Experiment gives unstrained Li3N (P6/mmm) a volume of 11.36 Å³/atom (diffraction). Calculations on lithium nitride (Li3N) (P6/mmm) ((0001)-plane biaxial strain: -0.5%) with DFT (PBEsol) yield a volume of 11 Å³/atom.

Calculations on GeSc2SeTe3 (Imm2) with PET-OMat-S (machine-learned potential) yield a formation energy of -0.9 eV/atom.